First-principles data

Q: What does PBE give for Se_S (next to 4 W and 2 Zr) in WZrS2 (space group Pmm2) (with 25% selenium)?
A: The unit-cell edge length a is 3.342 Å, the unit-cell parameter b is 3.438 Å, the lattice parameter c is 5.793 Å, the average of the 6 shortest interatomic distances from the doping site is 2.606 Å and the per-atom volume change ΔV/V_0 is 3.623 %.

Task: estimate the LDA result for Zn substituting for Co in Co2NiSi6 (space group P-3m1) (1 in 8).
Answer: unit-cell edge length a 3.772 Å, lattice parameter c 9.221 Å, average of the 8 shortest interatomic distances from the doping site 2.420 Å and per-atom volume change ΔV/V_0 1.781 %

Task: estimate the PBEsol result for Pb2ZrTiO6 (space group I4mm).
Answer: unit-cell edge length a 5.669 Å and lattice parameter c 8.295 Å

Task: estimate the PBEsol result for Al_Ga in GaCuSe2 (space group P3m1) (substituted fraction x = 1/9).
Answer: unit-cell edge length a 3.946 Å, lattice parameter c 6.444 Å, average of the 4 shortest interatomic distances from the doping site 2.452 Å and per-atom volume change ΔV/V_0 -0.079 %

Task: estimate the PBEsol result for Cl substituting for O in RuO2 (space group Pa-3) (1 in 16).
Answer: unit-cell edge length a 4.883 Å, average of the 3 shortest interatomic distances from the doping site 2.151 Å and per-atom volume change ΔV/V_0 4.092 %

Task: estimate the PBE result for SiC (space group P3m1).
Answer: unit-cell edge length a 3.095 Å and lattice parameter c 12.66 Å

Q: What does PBE give for NbTaO5 (space group Pmn2_1)?
A: The unit-cell edge length a is 3.860 Å, the unit-cell parameter b is 3.948 Å, the lattice parameter c is 13.06 Å, the crystallographic density D_x is 5.903 g/cm³, the average nearest-neighbor distance is 1.887 Å and the min. internuclear distance is 1.794 Å.

Task: estimate the PBE result for AlIn2P2As (space group P3m1).
Answer: unit-cell edge length a 4.161 Å, lattice parameter c 10.18 Å, crystallographic density D_x 4.282 g/cm³, average nearest-neighbor distance 2.493 Å and min. internuclear distance 2.374 Å

Task: estimate the PBEsol result for ordered Hf0.5Zr0.5C (space group R-3m).
Answer: unit-cell edge length a 3.282 Å, lattice parameter c 16.07 Å, crystallographic density D_x 9.762 g/cm³, average nearest-neighbor distance 2.317 Å and min. internuclear distance 2.313 Å

Q: What does PBEsol give for Zr_Sc in Fe4ScGd (space group F-43m) (substituted fraction x = 1/4) (remark: not the ground state)?
A: The unit-cell edge length a is 7.001 Å, the average of the 16 shortest interatomic distances from the doping site is 2.933 Å and the per-atom volume change ΔV/V_0 is 0.437 %.

Q: What does r2SCAN give for IrRe3 (space group I4/mmm)?
A: The unit-cell edge length a is 3.875 Å and the lattice parameter c is 7.752 Å.

Q: What does rev-vdW-DF2 give for VFe2Se4 (space group C2/m)?
A: The unit-cell edge length a is 12.66 Å, the unit-cell parameter b is 3.321 Å, the lattice parameter c is 6.754 Å, the crystallographic density D_x is 6.118 g/cm³, the average nearest-neighbor distance is 2.457 Å and the β (conventional cell) is 113.8 degrees.
Experiment gives it b = 3.52 Å (X-ray diffraction, on the paper's own axes).

Task: estimate the PBE+D3(BJ) result for ZrS2 (space group P-3m1).
Answer: unit-cell edge length a 3.634 Å, lattice parameter c 5.717 Å, crystallographic density D_x 3.946 g/cm³, average nearest-neighbor distance 2.557 Å and avg. interlayer spacing 5.717 Å
Experiment gives ZrS2 (P-3m1) a = 3.69, c = 5.87 Å (CdI2 type) and a density of 3.87 g/cm³ (C6 (CdI2 type), 298 K).

Task: estimate the PBEsol result for Bi2RuSr (space group C2/m).
Answer: unit-cell edge length a 6.408 Å, unit-cell parameter b 6.408 Å and lattice parameter c 11.05 Å

Q: What does r2SCAN give for Al_Hf (site 1 of 2) in SnHf3O8 (space group Immm) (substituted fraction x = 1/6)?
A: The unit-cell edge length a is 6.342 Å, the unit-cell parameter b is 6.726 Å, the lattice parameter c is 6.759 Å, the average of the 6 shortest interatomic distances from the doping site is 1.965 Å and the per-atom volume change ΔV/V_0 is -2.786 %.

Task: estimate the PBE result for Nb_Zr in Ti2ZrN3 (space group C2/m) (substituted fraction x = 1/5).
Answer: unit-cell edge length a 5.350 Å, unit-cell parameter b 9.263 Å, lattice parameter c 3.085 Å, average of the 6 shortest interatomic distances from the doping site 2.209 Å and per-atom volume change ΔV/V_0 -0.992 %

Q: What does PBEsol give for Cd2MgTe3 (space group Imm2)?
A: The unit-cell edge length a is 4.584 Å, the unit-cell parameter b is 13.74 Å and the lattice parameter c is 6.463 Å.

Q: What does PBE give for AlIn2P3 (space group P3m1)?
A: The unit-cell edge length a is 4.100 Å, the lattice parameter c is 10.06 Å, the crystallographic density D_x is 3.966 g/cm³, the average nearest-neighbor distance is 2.472 Å and the min. internuclear distance is 2.374 Å.

Task: estimate the PBEsol result for Ge_Si in A15 Cr3Si (substituted fraction x = 1/8).
Answer: unit-cell edge length a 4.473 Å, average of the 12 shortest interatomic distances from the doping site 2.523 Å and per-atom volume change ΔV/V_0 0.536 %

Q: What does r2SCAN give for Br_Se in ordered MgS0.5Se0.5 (space group P-4m2) (substituted fraction x = 1/8)?
A: The unit-cell edge length a is 4.115 Å, the lattice parameter c is 5.816 Å, the average of the 4 shortest interatomic distances from the doping site is 2.809 Å and the per-atom volume change ΔV/V_0 is 1.251 %.

Q: What does PBE+D3(BJ) give for ordered GaTe0.75S0.25 (space group P3m1) (at a (0001) biaxial strain of -2%)?
A: The unit-cell edge length a is 3.895 Å and the lattice parameter c is 16.60 Å.

Task: estimate the PBEsol result for VMgNaO4 (space group Cmcm).
Answer: unit-cell edge length a 5.602 Å, unit-cell parameter b 8.809 Å and lattice parameter c 6.767 Å

Task: estimate the PBEsol result for Pb_Tl in In2TlNaC2 (space group P-6m2) (substituted fraction x = 1/4).
Answer: unit-cell edge length a 3.722 Å, lattice parameter c 9.809 Å, average of the 18 shortest interatomic distances from the doping site 3.554 Å and per-atom volume change ΔV/V_0 -0.696 %

Q: What does PBE give for C_N (site 4 of 4) in ordered Hf1.5Zr1.5N2O3 (space group Cm) (substituted fraction x = 1/8)?
A: The unit-cell edge length a is 10.61 Å, the unit-cell parameter b is 4.083 Å, the lattice parameter c is 10.65 Å, the average of the 4 shortest interatomic distances from the doping site is 2.183 Å and the per-atom volume change ΔV/V_0 is 0.620 %.